First-principles data

r2SCAN meta-GGA run on Zr4CuSb7 in P4bm finished: volume = 23.0 Å³ per atom
r2SCAN meta-GGA run on LaPd4CuGa2 in R-3m, #166 finished: volume = 17.3 Å³ per atom
r2SCAN meta-GGA run on CaAg2 in Cmcm, #63 finished: volume = 22.8 Å³ per atom [measured: CaAg2 (Imma): volume 23.05 Å³/atom (diffraction)]
r2SCAN meta-GGA run on Pd2AuAl2 in P4/mbm, #127 finished: volume = 15.2 Å³ per atom
r2SCAN+rVV10 run on Ba2CaPt4Sb3 in P-4m2, #115 finished: volume = 24.4 Å³ per atom
r2SCAN meta-GGA run on Ca3Pa2PuN6 in C2/m, #12 finished: volume = 15.5 Å³ per atom
r2SCAN meta-GGA run on Hf6Al7 in R-3m finished: volume = 18.2 Å³ per atom
r2SCAN meta-GGA run on rhabdophane-type NdPO4 finished: volume = 15.6 Å³ per atom [measured: NdPO4 (P21/c): volume 12.14 Å³/atom (diffraction)]
r2SCAN meta-GGA run on NbCrGe in P-62m finished: volume = 15.5 Å³ per atom
r2SCAN meta-GGA run on Mg3Ag6Ga2 in C2/m finished: volume = 18.1 Å³ per atom
r2SCAN meta-GGA run on TlAgMgF6 in P42nm finished: volume = 14.4 Å³ per atom
r2SCAN+rVV10 run on Tl3Mg2SbTe6 in C2/m, #12 finished: volume = 30.4 Å³ per atom